DFT results

1. Pd4Nb4Si3Ge (Pm), -3.6% uniaxial strain along [010]: DFT-PBEsol density of states N(E) averaged over approximately EF ± 0.4 eV 0.552 states/eV per atom, E(ε) − E(0) 8.147 meV atom⁻¹, applied uniaxial stress (σ > 0 for tension) -4.625 GPa
2. Al2Cu3Sr (P6/mmm): DFT-r2SCAN incompressibility 82 GPa
3. PbBeNa2P2 (P3m1): N12 orientationally averaged effective hole mass (harmonic average) 0.292 m0, Voigt–Reuss–Hill shear modulus 16.43 GPa, aggregate Young's modulus Y (VRH) 43.06 GPa, single-crystal elastic constant C11 114.7 GPa, single-crystal elastic constant C12 25.20 GPa
4. PdPt2Ta (Pmmn): DFT-HSE06 (remark: doubtful: it includes the strain energy of another functional's geometry) formation energy from the elements -0.8 eV per atom
5. cubic perovskite ZrCaO3: DFT-HSE06 volume 14 Å3/atom [measured: volume = 12.99 Å³/atom (diffraction)]
6. Na2HgSnSSe3 (Cm): PBEsol0 computed minimum direct energy gap 2.196 eV
7. BaAsP2 (P-1): evGW0@PBEsol computed VBM–CBM gap 1.1 eV
8. GaAlK2S4 (C2): TASK computed minimum direct energy gap 5.006 eV
9. Ta2Co (I4/mcm), -2% biaxial strain in the (110) plane: DFT-PBEsol (remark: doubtful: the average over energy may be far from the value at the Fermi level itself, and can even change the other way) density of states N(E) averaged over approximately EF ± 0.2 eV 0.816 states/eV per atom
10. In3AuPd12 (P4/mmm): PET-OMat-S (machine-learned potential) (remark: without LO-TO splitting) highest phonon wavenumber at q = 0 (without LO–TO splitting) 191 cm⁻¹
11. BaHfSb2O8 (C2/m), -1.5% biaxial strain in the (001) plane: DFT-r2SCAN volume 17 Å3/atom
12. C9H4ClN3S2 (P2_1/c): rVV10 computed minimum direct energy gap 1.573 eV